ZrMoN₂ (P-3m1), 25% unlike-species pairs, P-3m1 ordering
functional: GGA-PBEsol
atomic volume: 10.9 Å^3/atom

HfZrC₂ (Imma)
functional: GGA-PBEsol
atomic volume: 12.5 Å^3/atom

MoReP₂Cl₂ (Cm), biaxially strained by -4.5% in the (100) plane
functional: PBE+D3(BJ)
atomic volume: 16.5 Å^3/atom

GeSb₂S₄ (I-4m2)
functional: GGA-PBEsol
atomic volume: 22.4 Å^3/atom

Pb₂SnHfO₆ (P4mm)
functional: GGA-PBE
atomic volume: 14.4 Å^3/atom

Ba₂AlTaO₆ (barium aluminum tantalate) (Fm-3m)
functional: r²SCAN+rVV10
atomic volume: 12.6 Å^3/atom

half-Heusler TaFeSb
functional: GGA-PBEsol
atomic volume: 17.0 Å^3/atom

CuBiS₂ (P3m1)
functional: GGA-PBEsol
atomic volume: 22.5 Å^3/atom
lab value: CuBiS2 (Pnma): volume = 21.81 Å³/atom (diffraction)

NbW₂ReS₈ (Pmm2), biaxially strained by -1.6% in the (010) plane
functional: r²SCAN+D3(BJ)
atomic volume: 17.4 Å^3/atom

Ti3NbFe2B (Fd-3m)
functional: GGA-PBE
atomic volume: 13.9 Å^3/atom

SnTiS₄ (P-4m2)
functional: GGA-PBEsol
atomic volume: 19.7 Å^3/atom

Cd₅S₂Se₂Te (I-4m2), at a pressure of 0.5 GPa
functional: GGA-PBEsol
atomic volume: 27.7 Å^3/atom